Lattice constant a, by material and method

### Sr3GaN3 (P63/m)
| source | value | notes |
|---|---|---|
| DFT-PBEsol | 7.518 Å | calculated |
| DFT-PBE | 7.617 Å | calculated |
| measured | 7.584 Å | hexagonal, 235 K |

### Hf3Ni3Sb4 (I-43d)
| source | value | notes |
|---|---|---|
| DFT-PBE | 9.082 Å | calculated |
| measured | 9.016 Å | Guinier powder X-ray diffraction |

### CsHgBr3 (Pm-3m)
| source | value | notes |
|---|---|---|
| DFT-PBEsol | 5.546 Å | calculated |
| DFT-r2SCAN | 5.61 Å | calculated |
| measured | 5.78 Å | perovskite, cubic perovskite cell |

### NaAuF4 (I4/mcm)
| source | value | notes |
|---|---|---|
| DFT-HSE06 | 5.717 Å | calculated |
| DFT-r2SCAN | 5.585 Å | calculated |
| DFT-PBEsol | 5.653 Å | calculated |
| DFT-PBE | 5.798 Å | calculated |
| measured | 5.64 Å | powder diffraction |

### CeB4 (P4/mbm)
| source | value | notes |
|---|---|---|
| DFT-HSE06 | 7.23 Å | calculated |
| PBE0 | 7.125 Å | calculated |
| revTPSS | 7.138 Å | calculated |
| r2SCAN+rVV10 | 7.166 Å | calculated |
| DFT-PBE | 7.175 Å | calculated |
| DFT (LDA) | 7.079 Å | calculated |
| r2SCAN-L | 7.188 Å | calculated |
| DFT-PBEsol | 7.128 Å | calculated |
| measured | 7.208 Å | - |
| measured | 7.205 Å | UB4 type, X-ray diffraction |
| measured | 7.202 Å | tetragonal |

### UNi4Al (F-43m)
| source | value | notes |
|---|---|---|
| DFT-r2SCAN | 6.816 Å | calculated |
| DFT-PBEsol | 6.788 Å | calculated |
| measured | 6.81 Å | UNi5 type (AuBe5 type), cubic, X-ray diffraction |

### ZrTiAs (I4/mmm)
| source | value | notes |
|---|---|---|
| DFT-r2SCAN | 3.778 Å | calculated |
| measured | 3.793 Å | La2Sb type |

### B1 CrC
| source | value | notes |
|---|---|---|
| DFT-r2SCAN | 4.138 Å | calculated |
| DFT (LDA) | 3.998 Å | calculated |
| DFT-PBEsol | 4.033 Å | calculated |
| DFT-PBE | 4.102 Å | calculated |
| measured | 4.03 Å | NaCl type |